Computed values

| Formula | Space group | Method | Result | measured |
|---|---|---|---|---|
| BiSbTeSe$_{2}$ | No. 160 | r2SCAN+D4 | cell volume per atom 30.2 Å^3/atom | - |
| IrGe$_{2}$ | No. 225 | DFT (r2SCAN) | D$_{calc}$ 10.82 g/cm³; energy above the lowest-energy combination of other phases 52 meV atom⁻¹; crystal binding energy relative to isolated atoms 5.18 eV/atom; density of states at the Fermi level 0.38 per eV per atom | - |
| Y$_{2}$NiO$_{4}$ | No. 139 | DFT (r2SCAN) | max. atomic moment 1.48 μ_B; volume magnetization μ$_{0M}$ 0.00 T; energetic preference for ferromagnetism over the lowest-lying alternative ordering -248 meV per magnetic atom | - |
| Be2(HPO3)(H2PO2)2 | Cm | DFT-PBE | E$_{form}$ -1.52 eV/atom | - |
| TlSrF5 | P4/mmm | optB86b-vdW | E$_{form}$ -2.82 eV/atom | - |
| Cs2KP | Pmmn | hybrid DFT (HSE06) | calculated E$_{gap}$ 1.06 eV | - |
| ScCuGe | No. 187 | DFT (r2SCAN) | magnetization M 0.00 μ_B/atom | - |
| InSnGeTe | No. 164 | hybrid DFT (HSE06) | calculated E$_{gap}$ 0.38 eV | - |
| BeBON | P3m1 | DFT-PBE | cell volume per atom 6.5 Å^3/atom | - |
| Cs$_{2}$NaGaBr$_{6}$ | No. 225 | r2SCAN+rVV10 | D$_{calc}$ 4.38 g/cm³; energy above the lowest-energy combination of other phases 39 meV atom⁻¹; crystal binding energy relative to isolated atoms 3.04 eV/atom | - |
| CuVN2 | I-42d | r2SCAN+rVV10 | cell volume per atom 10.8 Å^3/atom | - |
| KNa$_{2}$LiBe$_{2}$F$_{8}$ | No. 147 | DFT (r2SCAN) | D$_{calc}$ 2.79 g/cm³; crystal binding energy relative to isolated atoms 4.67 eV/atom | - |
| CsBiS$_{2}$ | No. 166 | r2SCAN+rVV10 | magnetization M 0.00 μ_B/atom | - |
| K$_{3}$O(NO$_{2}$) | No. 25 | r2SCAN+rVV10 | magnetization M 0.00 μ_B/atom | - |
| Ru$_{2}$SiAs | No. 31 | DFT (r2SCAN) | magnetization M 0.00 μ_B/atom | - |
| CsY$_{2}$F$_{7}$ | No. 65 | DFT (r2SCAN) | cell volume per atom 17.7 Å^3/atom | - |
| Li$_{2}$BeP$_{4}$O$_{12}$ | No. 81 | hybrid DFT (HSE06) | magnetization M 0.00 μ_B/atom | - |
| CeIr2B2 | Fddd | DFT-PBE | cell volume per atom 15.1 Å^3/atom | volume = 15.02 Å³/atom (diffraction) |
| CoPd | P4/mmm | DFT (r2SCAN) | E$_{form}$ 0.06 eV/atom | - |
| NiCoCl4 | Imma | r2SCAN+U+rVV10 | cell volume per atom 20.3 Å^3/atom | - |
| ThHf$_{2}$O$_{6}$ | No. 136 | DFT-PBE | magnetization M 0.00 μ_B/atom | - |
| MgMnO$_{2}$ | No. 166 | r2SCAN+U | max. atomic moment 4.24 μ_B; volume magnetization μ$_{0M}$ 0.00 T; energetic preference for ferromagnetism over the lowest-lying alternative ordering -43 meV per magnetic atom | - |
| RbNiO$_{2}$ | No. 122 | r2SCAN+rVV10 | max. atomic moment 1.63 μ_B; volume magnetization μ$_{0M}$ 0.00 T; energetic preference for ferromagnetism over the lowest-lying alternative ordering -229 meV per magnetic atom | - |
| Cr$_{4}$Se$_{4}$Cl$_{3}$F | No. 160 | DFT (r2SCAN) | magnetization M 0.00 μ_B/atom | - |